{"compound": "BaBi2O4 (barium bismuth oxide)", "space_group": "C2/c, no. 15", "method": "r²SCAN+U", "calculated least direct gap [eV]": 3.26}
{"compound": "CsWNSe2", "space_group": "Pbcm", "method": "r²SCAN+rVV10", "calculated least direct gap [eV]": 1.41}
{"compound": "BaHfSeS2", "space_group": "Pnma, no. 62", "method": "HSE06", "calculated least direct gap [eV]": 1.78, "calculated band gap with spin-orbit coupling [eV]": 1.64}
{"compound": "Sn3Sb2Te3", "space_group": "R3m, no. 160", "method": "HSE06", "calculated least direct gap [eV]": 0.25}
{"compound": "BaSnS2 (barium tin sulfide)", "space_group": "P21/c, no. 14", "experiment": "band gap = 2.4 eV (monoclinic), density = 4.6298 g/cm³ (monoclinic, from X-ray cell)", "method": "HSE06+D3", "calculated least direct gap [eV]": 2.32, "calculated band gap with spin-orbit coupling [eV]": 2.16, "density [g/cm³]": 4.97, "energy above competing phases [meV/atom]": 86}
{"compound": "Ba2Pa2O7 (barium protactinium oxide)", "space_group": "Fd-3m, no. 227", "method": "r²SCANh", "calculated least direct gap [eV]": 2.37, "density [g/cm³]": 7.25, "energy above competing phases [meV/atom]": 51}
{"compound": "Mg3ZnO4", "space_group": "Pm-3m", "method": "HSE06", "calculated least direct gap [eV]": 5.29, "density [g/cm³]": 4.46, "energy above competing phases [meV/atom]": 30}
{"compound": "CsGaPo2", "space_group": "I4/mcm, no. 140", "method": "HSE06", "calculated least direct gap [eV]": 1.80, "calculated band gap with spin-orbit coupling [eV]": 0.61, "density [g/cm³]": 6.31, "energy above competing phases [meV/atom]": 37}
{"compound": "KBa2Mg2Mn3As5", "space_group": "P4/nmm", "method": "HSE06", "calculated least direct gap [eV]": 1.16}
{"compound": "LiP3H2", "space_group": "Cc, no. 9", "method": "HSE06", "calculated least direct gap [eV]": 3.04}
{"compound": "LiCaAlN2 (lithium calcium aluminum nitride)", "space_group": "P-1, no. 2", "method": "HSE06", "calculated least direct gap [eV]": 3.75}
{"compound": "Mg4InAsTe4", "space_group": "Cmc21, no. 36", "method": "HSE06", "calculated least direct gap [eV]": 2.56, "density [g/cm³]": 4.05, "energy above competing phases [meV/atom]": 32}
{"compound": "Lu2Si4CN6", "space_group": "P21/c, no. 14", "method": "HSE06", "calculated least direct gap [eV]": 4.64}
{"compound": "β-PbO", "experiment": "PbO (P4/nmm): smallest direct gap = 2.84 eV (300 K, optical absorption)", "method": "HSE06", "calculated least direct gap [eV]": 3.26}
{"compound": "YScO3 (yttrium scandium oxide)", "space_group": "R-3, no. 148", "experiment": "YScO3 (amorphous): band gap = 6.0 eV (film)", "method": "HSE06", "calculated least direct gap [eV]": 6.34, "calculated band gap with spin-orbit coupling [eV]": 6.21}
{"compound": "Sr2CaSbBO3", "space_group": "P63/m, no. 176", "method": "HSE06", "calculated least direct gap [eV]": 3.04, "calculated band gap with spin-orbit coupling [eV]": 2.79}
{"compound": "CsAl2SbTe2", "space_group": "P42/mmc, no. 131", "method": "HSE06+D3", "calculated least direct gap [eV]": 1.68, "calculated band gap with spin-orbit coupling [eV]": 1.46, "density [g/cm³]": 4.81, "energy above competing phases [meV/atom]": 33}
{"compound": "Ag3SBr", "space_group": "Cm", "system": "no spin", "method": "r²SCANh", "calculated least direct gap [eV]": 1.92, "density [g/cm³]": 6.50}
{"compound": "Sr4As2O", "space_group": "P4/nmm, no. 129", "method": "HSE06", "calculated least direct gap [eV]": 1.67}
{"compound": "NaSi6N4", "space_group": "Cc, no. 9", "method": "HSE06", "calculated least direct gap [eV]": 2.56}
{"compound": "sulvanite-type Cu3VTe4", "space_group": "P-43m", "method": "HSE06", "calculated least direct gap [eV]": 1.34, "calculated band gap with spin-orbit coupling [eV]": 0.99}
{"compound": "BaSrMg2Ta2N6", "space_group": "P21/m, no. 11", "method": "HSE06", "calculated least direct gap [eV]": 2.75}
{"compound": "Rb2HfSI4", "space_group": "P4/mmm, no. 123", "method": "HSE06", "calculated least direct gap [eV]": 2.86, "calculated band gap with spin-orbit coupling [eV]": 2.72}
{"compound": "GdTeBr", "space_group": "Pnma, no. 62", "method": "HSE06", "calculated least direct gap [eV]": 2.86}